Formula	Space group	Method	Remark	Result	measured
Ag₂GeF₇	C2/c	HSE06	-	electronic contribution to the dielectric constant 3.06; n 1.75; birefringence magnitude 0.805; below-gap reflectance 0.074; electronic polarizability 15.7 Å³ per formula unit	-
NiS₃O₉	Cc	HSE06	-	electronic contribution to the dielectric constant 2.54; n 1.59; birefringence magnitude 0.097; below-gap reflectance 0.053; electronic polarizability 14.7 Å³ per formula unit	-
Sr₂SnBiP	P2₁/m	HSE06	-	electronic contribution to the dielectric constant 10.8; n 3.29; birefringence magnitude 0.885; below-gap reflectance 0.285; electronic polarizability 31.0 Å³ per formula unit	-
mottramite (lead copper vanadate hydroxide)	-	r²SCAN and HSE06	has imaginary modes	electronic contribution to the dielectric constant 4.46; n 2.11; birefringence magnitude 0.104; below-gap reflectance 0.128; electronic polarizability 13.8 Å³ per formula unit; maximum polar LO phonon wavenumber 3341 1/cm	-
Mg₂MnSbO₆	P1	r²SCAN+U and HSE06	-	electronic contribution to the dielectric constant 3.98; ε0 − ε∞ 7.51; n 1.99; birefringence magnitude 0.135; below-gap reflectance 0.110; electronic polarizability 12.6 Å³ per formula unit	-
B4TeO8	C2/c	HSE06	-	electronic contribution to the dielectric constant 3.62; n 1.90; birefringence magnitude 0.154; below-gap reflectance 0.097; electronic polarizability 12.5 Å³ per formula unit	-
beta-ZnP2	P21/c	r2SCAN	-	electronic contribution to the dielectric constant 9.07; ε0 − ε∞ 1.07; n 3.01; birefringence magnitude 0.227; below-gap reflectance 0.251; electronic polarizability 10.2 Å³ per formula unit	ZnP2 (P41212): refractive index 3.28 (single crystal, at 632.8 nm, in the basal plane, 293 K)
MgIn2HfO6	R3	HSE06	-	electronic contribution to the dielectric constant 3.86; n 1.97; birefringence magnitude 0.054; below-gap reflectance 0.106; electronic polarizability 14.1 Å³ per formula unit	-
FeGa₂(PO₄)₃	C2	r²SCAN+U and HSE06	-	electronic contribution to the dielectric constant 2.68; ε0 − ε∞ 3.10; n 1.64; birefringence magnitude 0.047; below-gap reflectance 0.058; electronic polarizability 20.3 Å³ per formula unit	-
double perovskite Ca₂AlNbO₆	-	HSE06	-	electronic contribution to the dielectric constant 4.01; n 2.00; birefringence magnitude 0.014; below-gap reflectance 0.112; electronic polarizability 13.2 Å³ per formula unit	-
Sr2YTaO6	P21/c	r2SCAN	-	electronic contribution to the dielectric constant 4.04; ε0 − ε∞ 22.3; n 2.01; birefringence magnitude 0.010; below-gap reflectance 0.113; electronic polarizability 16.9 Å³ per formula unit	-
Cs(NH₃)NH₂	Pnma	r2SCAN	-	electronic contribution to the dielectric constant 2.67; n 1.63; birefringence magnitude 0.111; below-gap reflectance 0.058; electronic polarizability 8.28 Å³ per formula unit; maximum polar LO phonon wavenumber 3490 1/cm	-